Calculated properties

vdW-DF run on monoclinic Ir₃O₈Ti (space group C2/m), pressurized to 5 GPa finished: volume = 11 Å³ per atom
PBE run on alpha-cristobalite silica finished: volume = 15 Å³ per atom [experiment: volume 14.27 Å³/atom (296 K, diffraction)]
MACE-MPA-0 (machine-learned potential) run on monoclinic Cr₃O₈Sn (space group C2/m), under biaxial strain of +1.5% in the (001) plane finished: volume = 11 Å³ per atom
PBEsol run on Cd3ZnSe4 (space group Cm), +2% biaxial strain in the (010) plane finished: volume = 27 Å³ per atom